Computed values

According to GGA-PBEsol, MgScPtAu (F-43m) (remark: without LO-TO splitting) has a maximum zone-center phonon frequency (no LO-TO splitting) of 272 cm-1. In the lab, unstrained MgTiO3 (R-3) shows a highest zone-centre phonon of 714 cm⁻¹ (powder, 293 K, Raman spectroscopy). At the GGA-PBEsol level, geikielite (magnesium metatitanate) (R-3) ((11-20) plane strained biaxially by +2%) (remark: without LO-TO splitting) shows a maximum zone-center phonon frequency (no LO-TO splitting) of 691 cm-1. According to GGA-PBEsol, Ta4Nb3 (P6/mmm) (-3.6% (0001) biaxial strain, out-of-plane dimension fixed) (remark: without LO-TO splitting) has a maximum zone-center phonon frequency (no LO-TO splitting) of 373 cm-1. According to GGA-PBEsol, NiCu2 (I4/mmm) (remark: without LO-TO splitting) has a maximum zone-center phonon frequency (no LO-TO splitting) of 261 cm-1. At the MACE-MPA-0 (machine-learned potential) level, CaPt2Ge2 (I4/mmm) (remark: without LO-TO splitting) shows a maximum zone-center phonon frequency (no LO-TO splitting) of 201 cm-1. According to SG4, Sr2ThCu2S5 (C2/m) (remark: without LO-TO splitting) has a maximum zone-center phonon frequency (no LO-TO splitting) of 350 cm-1. At the GGA-PBEsol level, YFeAl2 (Cmcm) (remark: without LO-TO splitting) shows a maximum zone-center phonon frequency (no LO-TO splitting) of 338 cm-1. Measurements on Ge0.25Si0.75 (diamond-type random alloy, Fd-3m) find a highest zone-centre phonon of 502 cm⁻¹ (film, 300 K, Raman scattering). At the MACE-MPA-0 (machine-learned potential) level, ordered Ge0.25Si0.75 (I-42d) (remark: without LO-TO splitting) shows a maximum zone-center phonon frequency (no LO-TO splitting) of 400 cm-1.